In2Se2S (space group Cm) was studied in evGW0@r2SCAN, where its calculated minimum direct band gap equals 1.887 eV.
Li2AlO2F (space group P-3m1) was studied in DFT (LDA), where its calculated minimum direct band gap equals 6.976 eV.
Within DFT-HSE06, B2NP (space group I-42d) (at 3 GPa) is found to have a calculated minimum direct band gap of 3.436 eV.
In3Ga4P6As (space group R3m) (+3% biaxial strain in the (0001) plane, other dimensions held) was studied in DSH, where its calculated minimum direct band gap equals 1.241 eV.
B2CSe (space group I-42d) was studied in evGW0@r2SCAN, where its calculated minimum direct band gap equals 1.667 eV.
Experiment gives AlP (phase not stated) a smallest direct gap of 3.62 eV (77 K). aluminum phosphide (space group P42/mnm) was studied in RS-DDH, where its calculated minimum direct band gap equals 2.678 eV.
Within DFT-PBEsol, Ga4BAs3Sb2 (space group Cm) is found to have a calculated minimum direct band gap of 0.347 eV.
Zr2SnPtSe8 (space group P3m1) (+1% biaxial strain in the (0001) plane) was studied in HSE06+D3(BJ), where its calculated minimum direct band gap equals 1.071 eV, its E(ε) − E(0) equals 2.223 meV atom⁻¹ and its average in-plane stress (tensile positive) equals 1.524 GPa.
Rb3BAs2 (space group C2/c) (P = 3 GPa) was studied in DFT (LDA), where its calculated minimum direct band gap equals 1.625 eV.
Measurements on unstrained InSb (ZnS type, F-43m) find a band gap of 0.17 eV (298 K). Within HISS, zinc blende indium antimonide (space group F-43m) (uniaxial strain ε = +1% along [110]) is found to have a calculated minimum direct band gap of 0.680 eV, an E(ε) − E(0) of 0.805 meV atom⁻¹ and a uniaxial tensile stress (negative in compression) of 0.765 GPa.
WMo2S2Se4 (space group Cm) was studied in B3LYP, where its calculated minimum direct band gap equals 2.281 eV.
In the lab, unstrained TiO2 (anatase, I41/amd) shows a smallest direct gap of 3.98 eV (experiment quoted from earlier work). titanium dioxide (space group Pna21) (uniaxial strain ε = -2% along [010]) was studied in DFT-HSE06, where its calculated minimum direct band gap equals 4.943 eV.
ScGaN2 (space group P2/m) ((100) biaxial strain, ε = +1.2%) was studied in RS-DDH, where its calculated minimum direct band gap equals 2.200 eV.
Rb2KInBr4 (space group P2/m) (uniaxial strain ε = +1% along [001]) was studied in TASK, where its calculated minimum direct band gap equals 5.014 eV.
Within DFT-HSE06, MgZn3Se3Te (space group P3m1) (+1% biaxial strain in the (11-20) plane) is found to have a calculated minimum direct band gap of 1.401 eV, an E(ε) − E(0) of 1.529 meV atom⁻¹ and an average in-plane stress (tensile positive) of 0.962 GPa.
Pb6S2Se3Te (space group C2/m) was studied in optB88-vdW, where its calculated minimum direct band gap equals 0.256 eV.
Li2YAlO4 (space group I-42m) (fixed Li2LaAlO4 cell) was studied in DFT-PBEsol, where its calculated minimum direct band gap equals 4.591 eV.
YTeI (space group Pmmn) was studied in HSE06+D3, where its calculated minimum direct band gap equals 2.151 eV.
Experimentally, unstrained GeO2 (rutile, P42/mnm) has a band gap of 4.68 eV (10 K, optical absorption). Within DFT-HSE06, rutile germanium dioxide (space group P42/mnm) (shear strain of +3% between the [001] and [110] directions) is found to have a calculated minimum direct band gap of 3.813 eV, an E(ε) − E(0) of 4.122 meV atom⁻¹ and a stress in shear of 4.749 GPa.
SrCa2S3 (space group P-3m1) (on the lattice of SrCa2Se3) was studied in M11, where its calculated minimum direct band gap equals 8.672 eV.
Within EV93, barium azide (space group Fddd) is found to have a calculated minimum direct band gap of 4.162 eV.
Within DFT-r2SCAN, YScIn2N4 (space group I4/mmm) (P = 16 GPa) is found to have a calculated minimum direct band gap of 1.126 eV.
Measurements on CuInS2 (I-42d) find a band gap of 1.56 eV. Within DFT-HSE06, chalcopyrite copper indium sulfide (space group I-42d) is found to have a calculated minimum direct band gap of 1.235 eV.
Within evGW@r2SCAN, LaAlH6 (space group Fm-3m) is found to have a calculated minimum direct band gap of 6.125 eV.
MgLa2SiO6 (space group R-3) was studied in DFT-HSE06, where its calculated minimum direct band gap equals 5.614 eV.
Within DFT-HSE06, Sr2SH2 (space group I4/mmm) is found to have a calculated minimum direct band gap of 3.704 eV.
In experiments on unstrained HgSe (F-43m), the band gap is 0.0 eV (zero-gap material). mercury selenide (space group Pnma) ((100) biaxial strain, ε = -2.25%) was studied in HSE06+D3(BJ), where its calculated minimum direct band gap equals 0.727 eV, its E(ε) − E(0) equals 5.900 meV atom⁻¹ and its average in-plane stress (tensile positive) equals -1.576 GPa.
Within DFT-HSE06, Cu2InGaS4 (space group I-4) is found to have a calculated minimum direct band gap of 1.706 eV.
Within DFT-PBEsol, CaHfF6 (space group Fm-3m) is found to have a calculated minimum direct band gap of 7.540 eV.
MgZnPb2Br8 (space group C2/m) (uniaxial strain ε = -1.5% along [010]) was studied in HSE06+D3(BJ), where its calculated minimum direct band gap equals 3.823 eV, its E(ε) − E(0) equals 0.825 meV atom⁻¹ and its uniaxial tensile stress (negative in compression) equals -0.609 GPa.
When In3AlP4 (alloy, P63mc) is measured, the band gap is 2.05 eV (nanostructure, 300 K, cathodoluminescence). In3AlP4 (space group I-42m) (-1.6% biaxial strain in the (100) plane) was studied in vdW-DF3-opt2, where its calculated minimum direct band gap equals 1.056 eV.
Cu2ScAlS3Se (space group P1) was studied in DFT-PBEsol, where its calculated minimum direct band gap equals 1.605 eV.